Simulation summary

## B-V2O5 (C2/c)
DD-r2SCANH results
computed energy band gap: 2.37 eV
experiment: V2O5 (orthorhombic layered (Pmmn)): optical gap = 2.38 eV (optical reflectance)

## AlPtCoIr (P4mm, tetragonal), (110) slab, 5.9 Å thick
DFT (PBEsol) results
computed energy band gap: 0.00 eV

## RhZrAs (F-43m, cubic)
DFT (PBEsol) results
computed energy band gap: 1.33 eV

## Sn2ZrS2Se4 (C2/m, monoclinic), 2D slab, 1 ML
rVV10 results
computed energy band gap: 0.19 eV

## Zr2GaN (R3m), (11-20) surface, 8.1 Å film
r2SCAN+SOC results
computed energy band gap: 0.00 eV

## SnTl2FCl5 (I4mm, tetragonal)
r2SCAN0 results
computed energy band gap: 4.88 eV

## Ta2Si (I4/mcm, tetragonal), (100) slab, 12.3 Å thick
HSE06 hybrid DFT results
computed energy band gap: 0.00 eV
experiment: bulk Ta2Si (I4/mcm): band gap = 0 eV (metallic, no gap)

## BiK2SbS2Se2 (Cm, monoclinic)
GW (G0W0@PBEsol) results
computed energy band gap: 1.53 eV